r2SCAN+rVV10 gives orthorhombic AgInBi [Imm2] (uniaxially strained by +2% along [010], zero transverse strain) a near-Fermi-level density of states (DOS, window half-width ≈ 0.2 eV) of 0.405 states/eV per atom and a mean Fermi speed of 10.06 10⁵ m/s.

CHGNet 0.3.0 (machine-learned potential) gives tetragonal Nb₅Ge₃ ((110) in-plane biaxial strain of -4.5%) a strain energy of 35.56 meV/atom and an avg. in-plane stress (+ = tension) of -8.270 GPa.

LDA gives trigonal Ga₂AlSb₃ [P3m1] an atomic volume of 28 A^3/atom.

PET-OMat-S (machine-learned potential) predicts that hexagonal RbAu₄Cd₆ [P-6m2] has a formation enthalpy of -0.2 eV atom⁻¹.

MACE-MPA-0 (machine-learned potential) predicts that InAu3O2 [Pmma] (remark: doubtful: it relaxed to a cell whose proportions differ from the given one's by over 8%) has an atomic volume of 19 A^3/atom.

GGA-PBE gives rhombohedral ZnSnO₃ [R3c] (uniaxially strained by +1.5% along [0001], zero transverse strain) a mean nearest-neighbor separation of 2.040 Å, a d_min(Zn–first shell) of 2.030 Å and a largest Zn–ligand distance in the first coordination shell of 2.030 Å.

As measured, InN (Fm-3m) has a bulk modulus of 170 GPa (rocksalt). LDA gives rock salt InN a bulk modulus K of 189 GPa.

r²SCAN predicts that rhombohedral B₂NP [R3m] has a harmonic average of the effective mass of holes over crystal directions of 0.289 m_e.

r²SCAN gives Na4Mn4PAs3 [Pmm2] (no spin) (remark: doubtful: it includes the strain energy of another functional's geometry) an E − EFM (FM-initialized reference) of 563.6 meV per Mn atom.

GGA-PBE predicts that rhombohedral LuBi₂FeO₆ [R3] has a mass density of 8.719 g cm⁻³, a mean nearest-neighbor separation of 2.113 Å, an a-axis length of 5.792 Å, a lattice parameter c of 14.64 Å and an average distance from the Lu site to its 6 nearest neighbors of 2.217 Å.

GGA-PBEsol gives tetragonal La₃TiAl₂O₉ [P4/mmm] (+3% equibiaxial strain in (001), other strain components zero) a near-Fermi-level density of states (DOS, window half-width ≈ 0.4 eV) of 0.217 states/eV per atom, a spin polarization ratio near the Fermi energy of 30.21 %, a maximum atom-resolved spin moment of 0.419 Bohr magnetons, a strain energy of 26.65 meV/atom and an avg. in-plane stress (+ = tension) of 12.15 GPa.

GGA-PBE gives orthorhombic W₃Cu [Cmmm] (4.5 GPa) a near-Fermi-level density of states (DOS, window half-width ≈ 0.2 eV) of 0.610 states/eV per atom and a mean Fermi speed of 5.136 10⁵ m/s.

WC predicts that a sheet of FeBr2 (remark: doubtful: it includes the strain energy of another functional's geometry) has a formation enthalpy of -0.5 eV atom⁻¹.

GGA-PBEsol gives orthorhombic Mn₄GaAlB₄ [Cmmm] a formation enthalpy of -0.5 eV atom⁻¹.

GGA-PBEsol predicts that LiNbO3-type LiTaO₃ (remark: without LO-TO splitting) has an ω_max(Γ) of 906 cm⁻¹.

GGA-PBEsol gives hexagonal ScAl₃C₃ [P6₃/mmc] ((0001) in-plane biaxial strain of +2.25%) (remark: without LO-TO splitting) an ω_max(Γ) of 799 cm⁻¹.

revPBE predicts that Zn2PI [R3m] (at 1.5 GPa) has a calculated bandgap energy of 1.1 eV.

PET-OMAD-S (machine-learned potential) gives orthorhombic TiAl₂ [Cmmm] (-1% uniaxial deformation along [010]) a strain energy of 0.743 meV/atom and a uniaxial normal stress (compression negative) of -1.461 GPa.

PET-MAD-S 1.6+D3(BJ) (machine-learned potential) gives hexagonal AlBNAs [P-6m2] an elastic stiffness coefficient c44 of 4.15 GPa.

r²SCAN predicts that WTaS2Se2 [P-6m2] (remark: doubtful: it includes the strain energy of another functional's geometry) has a formation enthalpy of -0.9 eV atom⁻¹.

PET-OMat-S (machine-learned potential) predicts that tetragonal Ba₃GeO₅ [I4/mcm] has an atomic volume of 18 A^3/atom.

GGA-PBE gives hexagonal TiMoN₂ [P-6m2] (+1% uniaxial deformation along [0001]) an a-axis length of 2.874 Å, a lattice parameter c of 11.16 Å, a mass density of 7.145 g cm⁻³, a mean nearest-neighbor separation of 2.159 Å, a d_min(N–first shell) of 2.135 Å and a largest N–ligand distance in the first coordination shell of 2.200 Å.

CHGNet 0.3.0 (machine-learned potential) gives trigonal MoRu₂Ir₂Al₄ [P3m1] (+3% uniaxial deformation along [0001]) an atomic volume of 17 A^3/atom.

Experimentally, CrSi2 (P6222) has a smallest direct gap of 0.67 eV (optical absorption). HSE predicts that hexagonal CrSi₂ has a calculated minimum direct band gap of 1.457 eV.

rev-vdW-DF2 predicts that Cr2SSe [P4mm] (remark: doubtful) has a magnetization M of 0.2 μB per atom.

HSE predicts that a 2D slab of SnSeTe (remark: doubtful: this k-mesh is coarse for a metal) has a work function φ of 5.3 eV.

MACE-MPA-0 (machine-learned potential) gives monoclinic In₁₀GaSn [C2] a bulk modulus K of 34 GPa.

In the lab, AgNO3 (Pbca) shows a bulk modulus of 28.8 GPa. GGA-PBEsol gives AgNO3 [R-3c] a bulk modulus K of 45 GPa.

SevenNet-l3i5 (machine-learned potential) gives ScPb2SbO6 [P4/mmm] (P4/mmm order with 33% unlike pairs) an atomic volume of 14 A^3/atom.

In the lab, MgZnO2 (alloy, P63mc) shows a band gap of 4.5 eV (film). GGA-PBE gives rhombohedral MgZnO₂ [R-3m] a calculated bandgap energy of 2.4 eV.

rev-vdW-DF2 predicts that trigonal Ge₂SeCTe₅ [P3m1] has an a-axis length of 4.003 Å, a lattice parameter c of 16.37 Å, a mass density of 6.389 g cm⁻³ and a mean nearest-neighbor separation of 2.767 Å.

PBE+U gives monoclinic KCrV₂O₇ [P2/c] an a-axis length of 8.353 Å, a lattice parameter b of 4.938 Å, a lattice parameter c of 6.977 Å and a conventional-cell β of 101.6 deg.